Ba2Hf2O5S (Pmmm, no. 47), at p = 3 GPa by PBE => volume per atom 16 Å³ per atom
magnetite (Fe3O4) (Fd-3m), -1% uniaxial strain along [001] by PBEsol => volume per atom 10 Å³ per atom [measured: unstrained Fe3O4 (Fd-3m): volume 10.60 Å³/atom (298 K, diffraction)]
NaPBr4 (Cmcm) by PBE+D3(BJ) => volume per atom 33 Å³ per atom
La2In (P63/mmc) by PET-OMAD-S (machine-learned potential) => volume per atom 31 Å³ per atom
ZrTaTi2Si4 (Pmmm) by PET-MAD-S 1.6 (machine-learned potential) => volume per atom 16 Å³ per atom
lead germanide PbGe (I-4m2, no. 119) by r2SCAN => volume per atom 26 Å³ per atom
Ti2N (R-3m) by PET-OMAD-S (machine-learned potential) => volume per atom 12 Å³ per atom [measured: Ti2N (I41/amd): volume 12.58 Å³/atom (diffraction)]
Sn6C5Ge (P3m1, no. 156) by rVV10 => volume per atom 19 Å³ per atom
SiGe (P-6m2, no. 187) by MACE-MPA-0 (machine-learned potential) => volume per atom 22 Å³ per atom
YB6 (Pm-3m) by r2SCAN => volume per atom 10 Å³ per atom
Ag-Au-Sn compound Ag2AuSn (F-43m, no. 216) by PBEsol => volume per atom 18 Å³ per atom
Zn6WTeN8 (Pm, no. 6), -2.4% [001] uniaxial strain by SevenNet-l3i5 (machine-learned potential) => volume per atom 13 Å³ per atom
SnSi3O8 (C2/m, no. 12), (100) plane strained biaxially by +1% by SevenNet-0 (machine-learned potential) => volume per atom 9 Å³ per atom
MgRh2Sn (Fm-3m) by SevenNet-l3i5 (machine-learned potential) => volume per atom 16 Å³ per atom
wurtzite AlN by PBEsol => volume per atom 10 Å³ per atom [measured: volume 10.43 Å³/atom (diffraction)]
indium gallium nitride In5GaN6 (P3m1, no. 156), -1% [0001] uniaxial strain by PET-MAD-S 1.6 (machine-learned potential) => volume per atom 15 Å³ per atom